Q: What does HSE06+D3 give for monoclinic Tl$_2$Hg$_3$Cl$_{12}$ (P2/m, #10)?
A: The volume is 28.1 Å³/atom.

Task: estimate the r2SCAN result for monoclinic Sr$_2$(PO$_4$)I (P2$_1$/c, #14).
Answer: volume 20.0 Å³/atom

Q: What does PBE give for tetragonal Lu$_2$Os (I4/mcm, #140)?
A: The volume is 22.9 Å³/atom.

Task: estimate the r2SCAN+rVV10 result for cubic Lu$_2$SnSe$_4$ (Fd$\bar{3}$m, #227).
Answer: volume 29.4 Å³/atom

Task: estimate the r2SCAN+rVV10 result for orthorhombic GdSAt (Pmmn, #59).
Answer: volume 36.4 Å³/atom

Q: What does r2SCAN give for post-perovskite CaPtO$_3$?
A: The volume is 11.4 Å³/atom.
As measured, it has a volume of 11.40 Å³/atom (diffraction).

Q: What does r2SCAN give for hexagonal PrPdP (P6$_3$/mmc, #194)?
A: The volume is 20.6 Å³/atom.

Task: estimate the r2SCAN+rVV10 result for rhombohedral WSeBr (R3m, #160).
Answer: volume 21.5 Å³/atom

Task: estimate the r2SCAN+rVV10 result for cubic CsAcTe$_2$ (Fm$\bar{3}$m, #225).
Answer: volume 36.9 Å³/atom

Task: estimate the PBE result for tetragonal Th$_3$S$_2$ (I4/mmm, #139).
Answer: volume 26.4 Å³/atom

Q: What does PBE give for tetragonal CsRh$_2$As$_2$ (I4/mmm, #139)?
A: The volume is 24.5 Å³/atom.

Q: What does r2SCAN+rVV10 give for monoclinic Cu$_3$I$_2$Cl (P2$_1$/c, #14)?
A: The volume is 24.1 Å³/atom.

Q: What does r2SCAN give for alpha-Zn$_2$V$_2$O$_7$?
A: The volume is 13.2 Å³/atom.
When Zn2V2O7 (C2/m) is measured, the volume is 12.71 Å³/atom (diffraction).

Task: estimate the r2SCAN result for monoclinic ordered K$_{0.5}$Li$_{0.5}$YO$_2$ (P2/m, #10).
Answer: volume 14.6 Å³/atom

Q: What does r2SCAN+rVV10 give for CsMgBr3 (P63/mmc, hexagonal)?
A: The volume is 31.8 Å³/atom.

Task: estimate the r2SCAN result for hexagonal Zr$_2$Os$_3$Ir (P6$_3$/mmc, #194).
Answer: volume 16.8 Å³/atom

Task: estimate the r2SCAN result for Al6NdLa2 (P6/mmm, no. 191).
Answer: volume 25.2 Å³/atom

Task: estimate the r2SCAN+rVV10 result for InGeSbO6 (P312).
Answer: volume 11.2 Å³/atom

Q: What does r2SCAN give for orthorhombic LuCdO(BO$_3$) (Pnma, #62)?
A: The volume is 12.2 Å³/atom.

Q: What does r2SCAN give for trigonal CsAu$_3$Sn$_4$ (P$\bar{3}$m1, #164)?
A: The volume is 28.6 Å³/atom.

Task: estimate the PBEsol result for monoclinic NaLuO$_2$ (C2/m, #12).
Answer: volume 12.7 Å³/atom

Task: estimate the r2SCAN result for monoclinic Zr$_4$Ir$_2$In$_5$ (P2/m, #10).
Answer: volume 21.3 Å³/atom

Task: estimate the PBEsol result for orthorhombic TmRhSb (Pnma, #62).
Answer: volume 20.1 Å³/atom

Task: estimate the r2SCAN result for B20 RhGe.
Answer: volume 14.8 Å³/atom
As measured, RhGe (Pnma) has a volume of 15.01 Å³/atom (diffraction).